Simulation summary

Q: What does HSE give for Zn3SeC3 (P-6m2)?
A: The calculated bandgap energy is 0.00 eV.

Task: estimate the WC result for Nb3MoRu2 (P4/mmm).
Answer: calculated bandgap energy 0.00 eV

Q: What does MS-PBEl give for zinc-blende ZnS (F4̄3m, #216)?
A: The calculated bandgap energy is 2.48 eV.
Measurements on it find a band gap of 3.68 eV (zinc blende, direct, bulk).

Task: estimate the HSE result for ordered HgS₀.₂₅Se₀.₇₅ (P4̄m2, #115).
Answer: calculated bandgap energy 0.00 eV

Q: What does HSE give for Ba₄Ge₃O₁₀ (I4/mmm, #139) (uniaxial ε_[110] = +1.5%, ε_⊥ = 0)?
A: The calculated bandgap energy is 1.97 eV.

Q: What does HSE06+D3(BJ) give for Bi₃ScSe₆ (R3m, #160)?
A: The calculated bandgap energy is 1.19 eV.

Task: estimate the HSE result for In2Ge2O7 (C2/m) (at 12 GPa).
Answer: calculated bandgap energy 4.33 eV
Measurements on In2Ge2O7 (C2/m) at ambient pressure find a band gap of 4.43 eV.

Task: estimate the GGA-PBEsol result for Ca3Pd6Sn2Pb (C2/m).
Answer: calculated bandgap energy 0.00 eV

Q: What does HSE12s+SOC give for Mo3Pd (Pm-3n) (on the lattice of Nb3Pd)?
A: The calculated bandgap energy is 0.00 eV.

Task: estimate the WC result for Pt3Al (Pm-3m) (+1.6% biaxial strain in the (110) plane, other dimensions held).
Answer: calculated bandgap energy 0.00 eV

Task: estimate the HISS result for AlIn₂Hf (I4̄m2, #119).
Answer: calculated bandgap energy 0.00 eV

Q: What does HSEsol give for Al₂InN₃ (Imm2, #44) (under biaxial strain of +1% in the (010) plane)?
A: The calculated bandgap energy is 2.84 eV.

Task: estimate the r²SCAN result for Ta₅Zr (Cmmm, #65).
Answer: calculated bandgap energy 0.00 eV

Task: estimate the RS-DDH result for Cu₂MgSiS₂Se₂ (Fmm2, #42).
Answer: calculated bandgap energy 2.45 eV

Task: estimate the HSE result for ordered Al₀.₂₅Ga₀.₇₅P₀.₅Sb₀.₅ (C2, #5) (under biaxial strain of -3% in the (100) plane).
Answer: calculated bandgap energy 1.59 eV

Q: What does HSE give for Al₂PtIr (P4/mmm, #123)?
A: The calculated bandgap energy is 0.00 eV.

Q: What does HSEsol give for Mg₂BaO₃ (Immm, #71) (under biaxial strain of -1.5% in the (010) plane)?
A: The calculated bandgap energy is 4.60 eV.

Q: What does HSE06+D3 give for SbSeCl (C2/m, #12) (ε_biax = +3% in the (100) plane, all other strains zero)?
A: The calculated bandgap energy is 1.53 eV.

Task: estimate the r²SCAN+rVV10 result for SnPtSeS₂ (C2/m, #12).
Answer: calculated bandgap energy 1.32 eV

Q: What does r²SCAN0 give for LiO (P-6m2) (+1.5% shear strain between [0001] and [11-20])?
A: The calculated bandgap energy is 5.28 eV.
In experiments on unstrained LiO (P63/mmc), the optical gap is 3.0 eV (powder, 295 K, UV/Vis diffuse reflectance).

Task: estimate the HSE result for NbHf₃S₈ (P3̄m1, #164).
Answer: calculated bandgap energy 0.00 eV

Q: What does vdW-DF3-opt2 give for NiBaF₆ (R3̄m, #166)?
A: The calculated bandgap energy is 1.31 eV.

Task: estimate the HISS result for SnAgCa₂ (P4/mmm, #123).
Answer: calculated bandgap energy 0.00 eV

Q: What does HISS give for PdCeAs (P6₃/mmc, #194)?
A: The calculated bandgap energy is 0.00 eV.